Calculated properties

BaCaNb2O6 (P4/mmm) by WC => volume 13 Å³ per atom
Zn4GeSi3N8 (P-4), biaxially strained by +1.6% in the (110) plane by DFT (LDA) => electron effective mass 0.30 electron masses
SnSiSb2 (P4/mmm) by MACE-MPA-0 (machine-learned potential) => lowest optical phonon at the zone centre (negative if imaginary) 25.56 cm⁻¹
rhombohedral LaFeO3, ferromagnetic by DFT (LDA) => density of states within about 0.2 eV of the Fermi level 0.624 states/eV per atom, spin polarisation near the Fermi level -67.10 %, largest spin moment on one atom 2.624 μB; vs observed: LaFeO3 (Pnma): ordered moment = 4.4 μB (for Fe, 110 K, neutron powder diffraction)
ScHf4N5 (I4/m), under uniaxial strain of -2% in the [110] direction by DFT-PBE => lattice constant c 4.533 Å, density 12.00 g/cm³, mean distance to the nearest neighbour 2.234 Å, shortest distance from Hf to its first shell of neighbours 2.232 Å, longest distance from Hf to its first shell of neighbours 2.275 Å, mean transverse strain 0.452 %
LiMnPO4 (Pnma), biaxially strained by +1.2% in the (001) plane by DFT-PBE => lattice constant a 10.66 Å, lattice constant b 6.225 Å, lattice constant c 4.744 Å, density 3.309 g/cm³, mean distance to the nearest neighbour 1.726 Å, shortest distance from P to its first shell of neighbours 1.539 Å; vs observed: LiMnPO4 (olivine, Pnma): a = 10.456 Å (powder XRD, on the paper's own axes); unstrained LiMnPO4 (lithiophilite, Pnma): density = 3.34 g/cm³
Ga3AlN4 (Pm), biaxially strained by -0.75% in the (001) plane by PBE+D3(BJ) => calculated smallest direct gap 2.281 eV; vs observed: Ga3AlN4 (alloy, P63mc): band gap = 3.95 eV (film, 106 nm, 300 K, spectroscopic ellipsometry)
VNbC2 (P-6m2), 5 GPa by DFT-PBE => calculated band gap 0.0 eV
Hf4S5Se3 (P3m1) by PBE+D3(BJ) => formation energy -1.6 eV per atom
ScCu2InO4 (C2/m), -1.5% uniaxial strain along [001] by DFT-r2SCAN => electron effective mass 0.53 electron masses
rhombohedral KNbO3 (R3m), biaxially strained by +0.8% in the (0001) plane by DFT (LDA) => volume 13 Å³ per atom; vs observed: unstrained KNbO3 (P4mm): volume = 12.98 Å³/atom (diffraction)
LiTa2O5 (Pmmn) by DFT (LDA) => density of states within about 0.4 eV of the Fermi level 0.129 states/eV per atom